First-principles data

With r2SCAN+rVV10, we obtain for CePt [Cmcm] a local spin moment on Ce of 0.90 Bohr magnetons.

Calculations on Cs5 P5 Se12 [P-4, No. 81] with revTPSS yield a formation energy per atom of -0.67 eV per atom.

Calculations on Cl1 Hg1 [I4/mmm, No. 139] with PBE0 yield a unit-cell parameter a of 4.701 Å and a lattice parameter c of 11.026 Å. In the lab, Cl1 Hg1 (I4/mmm) shows a = 4.48, c = 10.906 Å (calomel).

With SCAN, we obtain for Al1 Sc2 [P63/mmc, No. 194] a unit-cell parameter a of 4.879 Å and a lattice parameter c of 6.169 Å. Experimentally, it has a = 4.888, c = 6.166 Å (Ni2In type, powder, X-ray diffraction).

Calculations on α-ZrW2O8 (on the r2SCAN structure) with HSE06 hybrid DFT yield a calculated band gap of 5.20 eV. As measured, it has a band gap of 4.0 eV (powder).

Calculations on Cr3B4 [Immm] with r2SCAN+D4 (remark: in its own antiferromagnetic order) yield a magnetic moment of 0.00 Bohr magnetons per atom.

With r2SCAN+D4, we obtain for rocksalt RbBr [Fm-3m, No. 225] a formation energy per atom of -1.98 eV per atom. Experimentally, it has a formation enthalpy of -394.59 kJ/mol (298 K).

With HSE06 hybrid DFT, we obtain for HgF [I4/mmm] a formation energy per atom of -1.27 eV per atom. As measured, it has a formation enthalpy of -492 kJ/mol for Hg2F2 (tetragonal, 298 K).

With HSE06 hybrid DFT, we obtain for ferruccite (NaBF4) [Cmcm] a unit-cell parameter a of 6.882 Å, a lattice parameter b of 6.252 Å and a lattice parameter c of 6.865 Å. Experimentally, it has a = 6.837, b = 6.262, c = 6.792 Å (diffraction, on the paper's own axes).

With r2SCAN+D4, we obtain for Li2SO4·H2O [P21, No. 4] an average volume per atom of 10.0 Å3/atom. As measured, it has a volume of 10.33 Å³/atom (diffraction).

Calculations on rutile-type MgH2 with r2SCAN0 yield a calculated direct band gap of 6.99 eV.

With DFT (PBE), we obtain for La2S3 [Pnma] an average volume per atom of 25.2 Å3/atom. Measurements on it find a volume of 25.78 Å³/atom (diffraction).

Calculations on YbTe [Fm-3m] with rev-vdW-DF2 yield a calculated band gap of 0.00 eV. In the lab, YbTe (Fm-3m) shows an optical gap of 1.8 eV (optical absorption).

Calculations on CsCl-type ScPt with DFT (PBEsol) yield a unit-cell parameter a of 3.260 Å. In the lab, it shows a = 3.268 Å (diffraction).

With r2SCAN meta-GGA, we obtain for F4 Gd1 Li1 [I41/a, No. 88] (remark: in its own antiferromagnetic order) a magnetic moment of 0.00 Bohr magnetons per atom.

With DFT (PBEsol), we obtain for Ce1 Co1 In5 [P4/mmm, No. 123] an average volume per atom of 22.0 Å3/atom. In experiments on it, the volume is 22.80 Å³/atom (diffraction).